Simulation summary

MgIn2 (C2/m), neutral Mg-on-In antisite, 27-atom cell
functional: LDA
DOS near EF (about ±0.4 eV): 0.404 states/eV per atom

GaAlNP (Pmm2, #25)
functional: PBEsol
remark: doubtful
DOS near EF (about ±0.4 eV): 0.054 states/eV per atom

TaMoSe4 (P-6m2), neutral H interstitial, 24-atom cell
functional: LDA
DOS near EF (about ±0.4 eV): 0.271 states/eV per atom

Mo₃ReS₈ (Pmm2, #25), neutral missing S atom (v_S) (site 4 of 4), periodic cell with 24 atoms
functional: rev-vdW-DF2
DOS near EF (about ±0.4 eV): 0.240 states/eV per atom

Sn₂GeSi (Pmm2, #25), Sb-on-Ge substitution (Sb_Ge), 25% Sb-doped
functional: r2SCAN
DOS near EF (about ±0.4 eV): 0.163 states/eV per atom

InMnO₃ (P6₃/mmc, #194), Sn-on-Mn substitution (Sn_Mn), 12.5% Sn-doped
functional: r2SCAN
remark: not the ground state
DOS near EF (about ±0.4 eV): 0.108 states/eV per atom
spin polarization ratio near the Fermi energy: 94.07 %
total spin moment ms of the cell: 28.98 Bohr magnetons
largest atomic spin magnetic moment: 3.440 Bohr magnetons

CSi5 (C2/m)
functional: PBEsol
DOS near EF (about ±0.4 eV): 0.145 states/eV per atom

TaTiSi₂ (Pmmm, #47)
functional: PW91
DOS near EF (about ±0.4 eV): 0.534 states/eV per atom
mixing energy relative to TiSi and TaSi in the Cmmm structure: 0.153 meV per atom

Au₂InGa₂ (P6₃/mmc, #194)
functional: r2SCAN
DOS near EF (about ±0.4 eV): 0.310 states/eV per atom

NbMoSe₄ (P6̄m2, #187), neutral missing Nb atom (v_Nb), periodic cell with 24 atoms
functional: PBE+D3(BJ)
DOS near EF (about ±0.4 eV): 0.291 states/eV per atom

LaMn₂Ge₂ (I4/mmm, #139)
functional: SCAN
DOS near EF (about ±0.4 eV): 0.680 states/eV per atom
spin polarization ratio near the Fermi energy: -23.25 %
largest atomic spin magnetic moment: 3.540 Bohr magnetons
observed: ordered moment = 3.13 μB (for Mn, roughly, the total of in-plane spiral and ferromagnetic components, at 28 K, by neutron diffraction, on a powder)

Zr₂Al (I4/mcm, #140), neutral N interstitial (Nᵢ), periodic cell with 24 atoms
functional: PBEsol
DOS near EF (about ±0.4 eV): 0.954 states/eV per atom